Simulation summary

## O6Pt2Ti [P42/mnm]
DFT-HSE06 results
theoretical energy gap: 2.06 eV

## Ag3Ge2P6Sn3 [I-43m]
DFT-HSE06 results
theoretical energy gap: 1.40 eV

## ScNb3O6 [R-3c]
r²SCANh results
theoretical energy gap: 1.91 eV

## CeHfO4 [C2/c]
DFT-r2SCAN results
theoretical energy gap: 2.15 eV

## O4TiZr [P2/c]
DFT-HSE06 results
theoretical energy gap: 4.80 eV
lab value: O4TiZr (alloy, Pbcn): band gap 3.65 eV (diffuse reflectance at room temperature)

## Mg2Pt3O8 [P63mc]
DFT-HSE06 results
theoretical energy gap: 2.99 eV

## MoSe4W [P-6m2]
HSE06+D3 results
theoretical energy gap: 1.27 eV
lab value: Mo0.5W0.5Se2 (monolayer, P63/mmc): optical gap 1.65 eV (monolayer, 12 K, photoluminescence)

## AlGa2N3 [P3m1]
DFT-r2SCAN results
theoretical energy gap: 2.32 eV
lab value: AlGa2N3 (alloy, P63mc): band gap 4.09 eV (film, photoluminescence peak)

## orthorhombic Lu2O12W3
r²SCANh results
theoretical energy gap: 6.05 eV

## Cu4HfMg2O8Ti [C2/c]
DFT-r2SCAN results
theoretical energy gap: 1.72 eV

## CuAlGeSiAs4 [I-4]
DD-r²SCANH with spin-orbit coupling results
theoretical energy gap: 1.06 eV

## AsO6Sb3 [P21]
r²SCAN+rVV10 results
theoretical energy gap: 3.54 eV